{"formula": "AlRbO2", "sg": "Pna2_1", "xc": "MACE-MPA-0 (machine-learned potential)", "volume [Å³/atom]": 16.3, "experiment": "AlRbO2 (Fd-3m): volume = 15.47 Å³/atom (diffraction)"}
{"formula": "face-centered cubic Ti", "case": "(110) surface, film thickness 22.9 Å", "xc": "PBEsol", "surface energy [J/m2]": 2.08, "experiment": "Ti (phase not stated): mean surface energy = 1.7 J/m² (high temperature, printed temperature unit doubtful)"}
{"formula": "NiSi", "sg": "Pmmn", "case": "(010) surface, 4.9 Å film", "xc": "LDA", "density of states within about 0.2 eV of the Fermi level [states/eV per atom]": 0.541}
{"formula": "W2NbTaO8", "sg": "Cmm2", "case": "(010) surface, film thickness 7.0 Å", "xc": "r2SCAN", "work function [eV]": 5.01}
{"formula": "Ca6N2AsP", "sg": "Pmn2_1", "xc": "PBEsol", "mean distance from P to its 12 nearest neighbours [Å]": 3.328}
{"formula": "Ge3C", "sg": "P3m1", "xc": "optB88-vdW", "remark": "doubtful: it includes the strain energy of another functional's geometry", "energy of formation [eV/atom]": 0.58}
{"formula": "Cu4Zn", "sg": "P-6m2", "case": "Fe substituting for Cu (site 4 of 5), 4.17% Fe", "xc": "PBE", "remark": "doubtful", "density of states within about 0.4 eV of the Fermi level [states/eV per atom]": 0.451}
{"formula": "In2FeS4", "sg": "Fd-3m", "xc": "r2SCAN", "density of states within about 0.4 eV of the Fermi level [states/eV per atom]": 0.333, "spin polarisation near the Fermi level [%]": -99.97, "largest spin moment on one atom [μB]": 3.436}